Computed values

When a nanosheet of CrOBr (chromium oxybromide) (ε$_{biax}$ = +3% in plane) is calculated with DFT (r2SCAN), the IP is 6.18 eV.
When NbZn3 (Pm-3m) is measured, a = 3.934 Å (diffraction). We ran DFT-PBEsol on L12 NbZn$_{3}$ and found that its unit-cell parameter a is 3.878 Å, its crystallographic density D$_{x}$ is 8.227 g/cm^3 and its average nearest-neighbor distance is 2.742 Å.
Experimentally, Fe (Im-3m) has a volume of 11.70 Å³/atom (8 K, diffraction). We ran DFT-PBE on bcc iron [Im$\bar{3}$m] and found that its volume is 11.5 Å³/atom.
Measurements on unstrained BiSI (Pnma) find a band gap of 1.63 eV (band-edge photoluminescence peak at room temperature). When demicheleite-(I) (bismuth sulfoiodide) ([100] axis strained uniaxially by -1.5%) is calculated with HSE06@PBE, the calculated energy band gap is 2.49 eV.
When trigonal ordered In$_{0.5}$Ga$_{0.5}$S [P$\bar{3}$m1] ((0001) biaxial strain, ε = +0.75%) is calculated with PBE+D3(BJ), the lowest q = 0 optical phonon frequency ν$_{opt}$ (minus sign if imaginary) is 20.01 cm^-1.
When trigonal ordered CuIn$_{0.5}$Al$_{0.5}$S$_{2}$ [P$\bar{3}$m1] is calculated with DFT-PBE, the electron effective mass m* is 0.35 m0.
We ran PBE0 on Al2CS [R3m] and found that its calculated energy band gap is 2.35 eV.
When orthorhombic Ga$_{2}$BP$_{3}$ [Imm2] is calculated with r²SCAN+D4, the lowest q = 0 optical phonon frequency ν$_{opt}$ (minus sign if imaginary) is 112.2 cm^-1, the one-third of the trace of the high-frequency dielectric tensor is 9.666 and the n$_{avg}$ (long-wavelength limit, mean over directions) is 3.109.
When orthorhombic PtPd$_{2}$ [Cmmm] is calculated with EAM (force field), the energy relative to the I4/mmm ordering is 17.55 meV atom⁻¹.
We ran PBEsol+D3 on monoclinic Cd$_{3}$Al$_{5}$ [P2/m] and found that its N(E) within ~0.2 eV of E$_{F}$ is 0.365 states/eV per atom.
We ran SevenNet-l3i5 (machine-learned potential) on tetragonal CSn$_{9}$ [I$\bar{4}$] and found that its lowest q = 0 optical phonon frequency ν$_{opt}$ (minus sign if imaginary) is 33.91 cm^-1.
When cubic ordered Sr$_{0.5}$Ca$_{0.5}$Hf$_{0.5}$Zr$_{0.5}$O$_{3}$ [F$\bar{4}$3m] is calculated with r²SCAN+rVV10 (remark: doubtful), the direction-averaged hole mass m$_{h}$ (harmonic mean) is 1.261 m0.